Compound  Space group  Case  Functional  Remark  Result  observed
4H-stannic sulfide  -  -  PET-MAD-S 1.6+D3(BJ) (machine-learned potential)  -  average lattice thermal conductivity at room temperature 9.165 W/m-K; phonon thermal conductivity perpendicular to the c-axis at room temperature 13.09 W/m-K; lattice contribution to the c-axis thermal conductivity at room temperature 1.320 W/m-K; isotopically pure lattice thermal conductivity κ_pure at room temperature, averaged over x, y and z 9.373 W/m-K  SnS2 (P-3m1): thermal conductivity = 3.45 W/(m K) (nanostructure, 16 nm, in the basal plane, 295 K, microfabricated thermoelectric measurement platform)
trigonal SiGe2  P-3m1, No. 164  -  PET-MAD-S 1.6 (machine-learned potential)  -  average lattice thermal conductivity at room temperature 47.48 W/m-K; phonon thermal conductivity perpendicular to the c-axis at room temperature 51.53 W/m-K; lattice contribution to the c-axis thermal conductivity at room temperature 39.38 W/m-K; isotopically pure lattice thermal conductivity κ_pure at room temperature, averaged over x, y and z 53.19 W/m-K  -
hexagonal CuAgAl2O4  P-6m2, No. 187  1/1 SL  r²SCAN  -  average lattice thermal conductivity at room temperature 40.39 W/m-K; phonon thermal conductivity perpendicular to the c-axis at room temperature 45.17 W/m-K; lattice contribution to the c-axis thermal conductivity at room temperature 30.82 W/m-K; isotopically pure lattice thermal conductivity κ_pure at room temperature, averaged over x, y and z 40.83 W/m-K  -
zinc-blende magnesium selenide  -  -  r²SCAN  -  average lattice thermal conductivity at room temperature 27.38 W/m-K; isotopically pure lattice thermal conductivity κ_pure at room temperature, averaged over x, y and z 30.39 W/m-K  -
tetragonal bismuth oxyselenide  I4/mmm, No. 139  under an applied pressure of 5 GPa  PET-OMAD-S (machine-learned potential)  -  average lattice thermal conductivity at room temperature 4.738 W/m-K; phonon thermal conductivity perpendicular to the c-axis at room temperature 5.724 W/m-K; lattice contribution to the c-axis thermal conductivity at room temperature 2.765 W/m-K; isotopically pure lattice thermal conductivity κ_pure at room temperature, averaged over x, y and z 4.809 W/m-K  Bi2O2Se (I4/mmm) at ambient pressure: thermal conductivity = 1 W/(m K) (polycrystal, 295 K, measured total); Bi2O2Se (I4/mmm) at ambient pressure: thermal conductivity = 1.74 W/(m K) (single crystal, in the basal plane, 300 K, frequency-domain thermoreflectance), thermal conductivity = 0.92 W/(m K) (single crystal, along c, 300 K, frequency-domain thermoreflectance)
tetragonal ordered Mg0.5Zn0.5Se  P-4m2, No. 115  -  PET-OMat-S (machine-learned potential)  -  average lattice thermal conductivity at room temperature 12.99 W/m-K; phonon thermal conductivity perpendicular to the c-axis at room temperature 13.49 W/m-K; lattice contribution to the c-axis thermal conductivity at room temperature 12.00 W/m-K; isotopically pure lattice thermal conductivity κ_pure at room temperature, averaged over x, y and z 13.76 W/m-K  -
Cd2SeTe  Pmn21  -  PET-OMAD-S (machine-learned potential)  -  average lattice thermal conductivity at room temperature 4.302 W/m-K; isotopically pure lattice thermal conductivity κ_pure at room temperature, averaged over x, y and z 4.345 W/m-K  -
cubic aluminium antimonide  F-43m, No. 216  under an applied pressure of 3 GPa  GGA-PBEsol  -  average lattice thermal conductivity at room temperature 38.47 W/m-K; isotopically pure lattice thermal conductivity κ_pure at room temperature, averaged over x, y and z 39.52 W/m-K  AlSb (F-43m) at ambient pressure: thermal conductivity = 0.57 W/(cm K) (300 K, lattice part)
trigonal CsNaZn2P2  P-3m1, No. 164  -  r²SCAN  -  average lattice thermal conductivity at room temperature 3.156 W/m-K; phonon thermal conductivity perpendicular to the c-axis at room temperature 4.276 W/m-K; lattice contribution to the c-axis thermal conductivity at room temperature 0.915 W/m-K; isotopically pure lattice thermal conductivity κ_pure at room temperature, averaged over x, y and z 3.228 W/m-K  -
tetragonal NaLuO2  I41/amd, No. 141  -  PET-OMat-S (machine-learned potential)  -  average lattice thermal conductivity at room temperature 8.231 W/m-K; phonon thermal conductivity perpendicular to the c-axis at room temperature 8.889 W/m-K; lattice contribution to the c-axis thermal conductivity at room temperature 6.914 W/m-K; isotopically pure lattice thermal conductivity κ_pure at room temperature, averaged over x, y and z 8.233 W/m-K  -
rhombohedral zinc tin diarsenide  R3m, No. 160  -  PET-OMat-S (machine-learned potential)  -  average lattice thermal conductivity at room temperature 9.454 W/m-K; phonon thermal conductivity perpendicular to the c-axis at room temperature 11.28 W/m-K; lattice contribution to the c-axis thermal conductivity at room temperature 5.812 W/m-K; isotopically pure lattice thermal conductivity κ_pure at room temperature, averaged over x, y and z 9.684 W/m-K  ZnSnAs2 (chalcopyrite, I-42d): thermal conductivity = 15 W/(m K) (300 K)
cubic gallium(III) antimonide  -  -  r²SCAN  -  average lattice thermal conductivity at room temperature 37.36 W/m-K; isotopically pure lattice thermal conductivity κ_pure at room temperature, averaged over x, y and z 38.34 W/m-K  thermal conductivity = 32 W/(m K) (zincblende, single crystal, 300 K)
tetragonal MgGa2SiAs4  I-42m, No. 121  -  PET-OMat-S+D3(BJ) (machine-learned potential)  doubtful  average lattice thermal conductivity at room temperature 17.48 W/m-K; phonon thermal conductivity perpendicular to the c-axis at room temperature 17.79 W/m-K; lattice contribution to the c-axis thermal conductivity at room temperature 16.87 W/m-K; isotopically pure lattice thermal conductivity κ_pure at room temperature, averaged over x, y and z 17.66 W/m-K  -
HfZrS4  P-3m1  1 + 1 superlattice  rev-vdW-DF2  -  average lattice thermal conductivity at room temperature 10.46 W/m-K; phonon thermal conductivity perpendicular to the c-axis at room temperature 14.86 W/m-K; isotopically pure lattice thermal conductivity κ_pure at room temperature, averaged over x, y and z 10.60 W/m-K  -
tetragonal TiSiC2  P-4m2, No. 115  ε_[100] = +2.4%, uniaxial  PET-OMAD-S (machine-learned potential)  -  average lattice thermal conductivity at room temperature 89.09 W/m-K; phonon thermal conductivity perpendicular to the c-axis at room temperature 104.4 W/m-K; lattice contribution to the c-axis thermal conductivity at room temperature 58.50 W/m-K; isotopically pure lattice thermal conductivity κ_pure at room temperature, averaged over x, y and z 97.58 W/m-K  -
cubic boron nitride  F-43m, No. 216  -  r2SCAN+rVV10  -  average lattice thermal conductivity at room temperature 833.4 W/m-K; isotopically pure lattice thermal conductivity κ_pure at room temperature, averaged over x, y and z 1828 W/m-K  thermal conductivity = 7.4 W/(cm K) (zinc blende, 300 K, highest experimentally achieved)
Cd4SSe3  P-43m  -  PET-OMAD-S (machine-learned potential)  -  average lattice thermal conductivity at room temperature 7.477 W/m-K; isotopically pure lattice thermal conductivity κ_pure at room temperature, averaged over x, y and z 7.703 W/m-K  -
tetragonal ordered Ga0.5Al0.5N  I-42d, No. 122  -  PET-OMat-S (machine-learned potential)  -  average lattice thermal conductivity at room temperature 81.40 W/m-K; phonon thermal conductivity perpendicular to the c-axis at room temperature 80.17 W/m-K; lattice contribution to the c-axis thermal conductivity at room temperature 83.87 W/m-K; isotopically pure lattice thermal conductivity κ_pure at room temperature, averaged over x, y and z 85.41 W/m-K  -
tetragonal ordered Ga0.75Al0.25N  I-42m, No. 121  (001) biaxial strain, ε = +1.2%  PET-MAD-S 1.6 (machine-learned potential)  -  average lattice thermal conductivity at room temperature 107.7 W/m-K; phonon thermal conductivity perpendicular to the c-axis at room temperature 110.1 W/m-K; lattice contribution to the c-axis thermal conductivity at room temperature 103.0 W/m-K; isotopically pure lattice thermal conductivity κ_pure at room temperature, averaged over x, y and z 116.8 W/m-K  -
cubic ordered Cd0.75Hg0.25S  P-43m, No. 215  -  GGA-PBEsol  -  average lattice thermal conductivity at room temperature 3.746 W/m-K; isotopically pure lattice thermal conductivity κ_pure at room temperature, averaged over x, y and z 3.820 W/m-K  -
pyrite-type magnesium dioxide  -  -  PET-OMat-S (machine-learned potential)  -  average lattice thermal conductivity at room temperature 28.52 W/m-K; isotopically pure lattice thermal conductivity κ_pure at room temperature, averaged over x, y and z 29.77 W/m-K  -
monoclinic CaMgC2N4  P2/m, No. 10  -  PET-OMAD-S (machine-learned potential)  -  average lattice thermal conductivity at room temperature 10.21 W/m-K; isotopically pure lattice thermal conductivity κ_pure at room temperature, averaged over x, y and z 10.32 W/m-K  -
rhombohedral KIrSe2  R-3m, No. 166  -  GGA-PBEsol  doubtful: two programs disagree under PBEsol  average lattice thermal conductivity at room temperature 6.133 W/m-K; phonon thermal conductivity perpendicular to the c-axis at room temperature 8.188 W/m-K; lattice contribution to the c-axis thermal conductivity at room temperature 2.022 W/m-K; isotopically pure lattice thermal conductivity κ_pure at room temperature, averaged over x, y and z 6.236 W/m-K  -
tetragonal InAl2BN4  P-42m, No. 111  under an applied pressure of 7.5 GPa  PET-OMAD-S+D3(BJ) (machine-learned potential)  -  average lattice thermal conductivity at room temperature 65.69 W/m-K; phonon thermal conductivity perpendicular to the c-axis at room temperature 68.55 W/m-K; lattice contribution to the c-axis thermal conductivity at room temperature 59.98 W/m-K; isotopically pure lattice thermal conductivity κ_pure at room temperature, averaged over x, y and z 66.44 W/m-K  -
orthorhombic ordered Mg0.8Zn0.2O  Immm, No. 71  under an applied pressure of 4 GPa  PET-OMAD-S (machine-learned potential)  -  average lattice thermal conductivity at room temperature 19.07 W/m-K; isotopically pure lattice thermal conductivity κ_pure at room temperature, averaged over x, y and z 20.00 W/m-K  -
LiSnF3  R3m  -  r²SCAN  -  average lattice thermal conductivity at room temperature 2.359 W/m-K; phonon thermal conductivity perpendicular to the c-axis at room temperature 2.387 W/m-K; lattice contribution to the c-axis thermal conductivity at room temperature 2.302 W/m-K; isotopically pure lattice thermal conductivity κ_pure at room temperature, averaged over x, y and z 2.372 W/m-K  -
rhombohedral ordered Mg0.5Cd0.5O  R-3m, No. 166  -  PET-MAD-S 1.6 (machine-learned potential)  -  average lattice thermal conductivity at room temperature 8.752 W/m-K; phonon thermal conductivity perpendicular to the c-axis at room temperature 8.682 W/m-K; lattice contribution to the c-axis thermal conductivity at room temperature 8.890 W/m-K; isotopically pure lattice thermal conductivity κ_pure at room temperature, averaged over x, y and z 8.962 W/m-K  -
orthorhombic ordered Mg0.75Zn0.25O  Cmmm, No. 65  -  r²SCAN  -  average lattice thermal conductivity at room temperature 20.91 W/m-K; isotopically pure lattice thermal conductivity κ_pure at room temperature, averaged over x, y and z 21.78 W/m-K  -
chalcopyrite beryllium silicon nitride  I-42d, No. 122  (110) biaxial strain, ε = +2%  PET-MAD-S 1.6 (machine-learned potential)  -  average lattice thermal conductivity at room temperature 110.8 W/m-K; phonon thermal conductivity perpendicular to the c-axis at room temperature 106.4 W/m-K; lattice contribution to the c-axis thermal conductivity at room temperature 119.6 W/m-K; isotopically pure lattice thermal conductivity κ_pure at room temperature, averaged over x, y and z 114.5 W/m-K  -
cubic baria  F-43m, No. 216  -  GGA-PBEsol  -  average lattice thermal conductivity at room temperature 16.37 W/m-K; isotopically pure lattice thermal conductivity κ_pure at room temperature, averaged over x, y and z 16.52 W/m-K  BaO (Fm-3m): thermal conductivity = 3 W/(m K) (300 K, experimental value quoted from Landolt-Börnstein)
rhombohedral CdZn3Se3Te  R3m, No. 160  -  PET-MAD-S 1.6 (machine-learned potential)  doubtful  average lattice thermal conductivity at room temperature 8.112 W/m-K; phonon thermal conductivity perpendicular to the c-axis at room temperature 8.143 W/m-K; lattice contribution to the c-axis thermal conductivity at room temperature 8.051 W/m-K; isotopically pure lattice thermal conductivity κ_pure at room temperature, averaged over x, y and z 8.356 W/m-K  -
In3AlP2As2  Pmm2  -  PET-MAD-S 1.6 (machine-learned potential)  -  average lattice thermal conductivity at room temperature 19.34 W/m-K; isotopically pure lattice thermal conductivity κ_pure at room temperature, averaged over x, y and z 19.37 W/m-K  -